dilithium peroxide in No. 58 by r2SCAN => volume 8.9 Å³/atom [experiment: Li2O2 (P63/mmc): volume 8.47 Å³/atom (diffraction)]
Mo2Sb3O9(BO3) in P1, gap: G0W0, wavelength: 589, thickness: 500 by r2SCAN with independent particles and G0W0's gap => spread of the onset of absorption between polarisations 0.26 eV, absorption coefficient at 589 nm 0.00 per μm, limiting solar efficiency of a film 500 nm thick 0.0 %, electronic permittivity by independent particles 4.20, Abbe number 23.5
Pb$_{2}$Bi$_{2}$Se$_{5}$ in No. 164 by r2SCAN+rVV10 => field gradient Vzz at Bi 0.49 10²¹ V/m², asymmetry η of the gradient at Bi 0.00, quadrupole coupling of ²⁰⁹Bi 5.03 MHz
Sr$_{3}$Sn$_{2}$O$_{3}$Te$_{3}$ in No. 160 by r2SCAN => calculated band gap 1.45 eV